{"compound": "BeZnS2", "space_group": "P-4m2", "system": "uniaxial strain ε = -3.6% along [100]", "method": "PET-OMAD-S (machine-learned potential)", "Tr(κ_L)/3 at room temperature [W/mK]": 32.46, "κ_ph(300 K) perpendicular to the c axis [W/mK]": 36.73, "lattice thermal conductivity κ_L along c at room temperature [W/mK]": 23.93, "isotopically pure lattice thermal conductivity κ_pure at room temperature, averaged over x, y and z [W/mK]": 36.23}
{"compound": "hcp Mg", "space_group": "P6_3/mmc", "system": "at 2 GPa", "method": "RPBE", "V/N [A^3/atom]": 22.3, "lab value": "Mg (P63/mmc) at ambient pressure: volume = 23.24 Å³/atom (diffraction)"}